Calculations on a bismuth-for-tellurium substitution (BiTe) (site 6 of 6) in Cd5Zn2STe6 (space group P1) (1/12 substitution) with hybrid DFT (HSE06) yield a calculated max. energy gap near EF of 0.842 eV, a calculated highest occupied to lowest unoccupied eigenvalue gap of 0.000 eV and a largest single-site spin moment (m_max) of 0.264 μ_B. With hybrid DFT (HSE06), we obtain for a lead-for-silicon substitution (PbSi) (site 11 of 11) in Ge5Si11 (space group Cm) (1/22 substitution) a calculated max. energy gap near EF of 0.943 eV and a calculated highest occupied to lowest unoccupied eigenvalue gap of 0.943 eV. With r2SCAN+rVV10, we obtain for LiSc2NbO6 (space group R3) a calculated max. energy gap near EF of 4.261 eV and a calculated highest occupied to lowest unoccupied eigenvalue gap of 4.261 eV. With HSE06+D3(BJ), we obtain for Hf2Sn2S7Se (space group Pm) a calculated max. energy gap near EF of 0.840 eV and a calculated highest occupied to lowest unoccupied eigenvalue gap of 0.840 eV. Calculations on a nitrogen-for-oxygen substitution (NO) (site 1 of 3) in Ca2AlTaO6 (space group P21/c) (1/24 substitution) with RS-DDH (remark: doubtful) yield a calculated max. energy gap near EF of 3.049 eV. With DFT (r2SCAN), we obtain for a neutral interstitial helium atom (He_i) in MgZnO2 (space group P3m1) (supercell of 36 atoms) a calculated max. energy gap near EF of 2.436 eV and a calculated highest occupied to lowest unoccupied eigenvalue gap of 2.436 eV. In experiments on MgZnO2 (alloy, P63mc), the band gap is 4.5 eV (film). With HSE06+D3(BJ), we obtain for a neutral Y vacancy in Y2CI2 (space group R-3m) (35-atom cell) (remark: doubtful) a calculated max. energy gap near EF of 0.589 eV. Calculations on an iron-for-gallium substitution (FeGa) in α-AgGaO2 (space group R-3m) (1/13 substitution) with evGW@r2SCAN yield a calculated max. energy gap near EF of 2.541 eV and a calculated highest occupied to lowest unoccupied eigenvalue gap of 2.541 eV. In the lab, undoped AgGaO2 (R-3m) shows an optical gap of 2.38 eV (optical onset). With DD-PBE0, we obtain for a neutral Na vacancy (site 2 of 3) in Na3WO3F3 (space group R3) (30-atom cell) a calculated max. energy gap near EF of 4.731 eV, a calculated highest occupied to lowest unoccupied eigenvalue gap of 0.000 eV, a net spin magnetisation per cell of 1 μ_B and a largest single-site spin moment (m_max) of 0.289 μ_B. Calculations on BaSbH (space group P1) with SOGGA11-X yield a calculated max. energy gap near EF of 2.466 eV and a calculated highest occupied to lowest unoccupied eigenvalue gap of 2.466 eV. With hybrid DFT (HSE06), we obtain for neutral interstitial barium (Ba_i) in Ba3Ti2PbO9 (space group P-3m1) (supercell of 30 atoms) a calculated max. energy gap near EF of 2.744 eV and a calculated highest occupied to lowest unoccupied eigenvalue gap of 2.744 eV. Calculations on a neutral oxygen vacancy defect (VO) (4-fold site) in In2TiO5 (space group Cmcm) (supercell of 32 atoms) with r2SCAN+D3(BJ)-ATM yield a calculated max. energy gap near EF of 1.737 eV and a calculated highest occupied to lowest unoccupied eigenvalue gap of 1.737 eV. With DD-r2SCANH, we obtain for TiGeO4 (space group Cm) a calculated max. energy gap near EF of 5.027 eV and a calculated highest occupied to lowest unoccupied eigenvalue gap of 5.027 eV. With hybrid DFT (HSE06), we obtain for a neutral calcium vacancy defect (VCa) in Ca2LuSbO6 (space group R-3) (supercell of 40 atoms) a calculated max. energy gap near EF of 4.603 eV, a calculated highest occupied to lowest unoccupied eigenvalue gap of 0.000 eV, a net spin magnetisation per cell of 2 μ_B and a largest single-site spin moment (m_max) of 0.357 μ_B. With hybrid DFT (HSE06), we obtain for Ag substituting for Cu in Cu2CdGeTe4 (space group I-42m) (1 in 8) (remark: doubtful) a calculated max. energy gap near EF of 0.664 eV. Calculations on Sn substituting for Pb (8-fold site) in PbZrO3 (space group Pbam) (1 in 8) with r2SCAN+rVV10 yield a calculated max. energy gap near EF of 2.789 eV and a calculated highest occupied to lowest unoccupied eigenvalue gap of 2.789 eV. Calculations on Nb substituting for Ta in TaAt4 (space group C2/m) (25% Nb) with HSE06+D3 yield a calculated max. energy gap near EF of 0.684 eV and a calculated highest occupied to lowest unoccupied eigenvalue gap of 0.684 eV. With hybrid DFT (HSE06), we obtain for MgCdSSe (space group P3m1) a calculated max. energy gap near EF of 2.224 eV and a calculated highest occupied to lowest unoccupied eigenvalue gap of 2.224 eV. With DFT (r2SCAN), we obtain for a selenium-for-oxygen substitution (SeO) (4-fold site) in La2Ni2O5 (space group C2/c) (1/20 substitution) a calculated max. energy gap near EF of 0.652 eV and a calculated highest occupied to lowest unoccupied eigenvalue gap of 0.652 eV. Calculations on In2Al5P3Sb4 (space group Cm) with PBEsol0 yield a calculated max. energy gap near EF of 1.119 eV and a calculated highest occupied to lowest unoccupied eigenvalue gap of 1.119 eV. With HSE06+D3(BJ), we obtain for a lead-for-gallium substitution (PbGa) (site 2 of 2) in gamma-GaSe (1/14 substitution) a calculated max. energy gap near EF of 0.823 eV and a calculated highest occupied to lowest unoccupied eigenvalue gap of 0.000 eV. When undoped GaSe (R3m) is measured, the band gap is 2.0 eV. Calculations on Al substituting for In (site 1 of 2) in ScIn4GaN6 (space group P3) (1 in 12) with GW (G0W0@PBEsol) yield a calculated max. energy gap near EF of 1.702 eV and a calculated highest occupied to lowest unoccupied eigenvalue gap of 1.702 eV. With DFT (r2SCAN), we obtain for Ga6AlSb7 (space group P1) a calculated max. energy gap near EF of 0.666 eV and a calculated highest occupied to lowest unoccupied eigenvalue gap of 0.666 eV. With MS0, we obtain for Ag substituting for Au in HfAuIn (space group F-43m) (1 in 16) a calculated max. energy gap near EF of 0.459 eV and a calculated highest occupied to lowest unoccupied eigenvalue gap of 0.459 eV.